compound, space group, theory, remark, energy of formation [eV/atom], expt.
Os2MgZn4Ga, R-3m, RPBE, -, 0.2, -
CaNi5, P6/mmm, DFT-PBE, -, -0.1, -
GeSi6C6Sn, R3m, DFT-r2SCAN, doubtful: it includes the strain energy of another functional's geometry, 0.1, -
VPtTe4, P2/m, PET-OMat-S (machine-learned potential), -, -0.3, -
In3Al3AsSb5, P3m1, PET-MAD-S 1.6 (machine-learned potential), -, -0.2, -
TiPt3Si3Ge, Pm, DFT-PBE, -, -0.6, -
NiC3P4, I-42m, MACE-MPA-0 (machine-learned potential), -, 0.3, -
Mg2LiNi3In2, P-4m2, DFT-PBE, -, -0.2, -
Co2NiRuSi8, Pmm2, DFT-PBE, -, -0.4, -
HfZr2Se6, C2/m, PBE+D3(BJ), -, -1.3, -
AlTaO4, P-4m2, DFT-PBEsol, -, -3.0, -
Si2GeC, P-4m2, DFT-PBE, -, 0.3, -
PtGeSTe, R3m, DFT-r2SCAN, -, 0.0, -
MnNi2Si, Pm-3m, DFT-PBEsol, not the ground state; doubtful, -0.3, -
LaCuZn, Imm2, PBE+D3(BJ), -, -0.2, -
NiSb, Fm-3m, DFT-PBEsol, -, 0.0, "NiSb (P63/mmc): formation enthalpy = -70.61 kJ/mol, or -0.3659 eV/atom (powder, 298 K, high-temperature direct synthesis calorimetry)"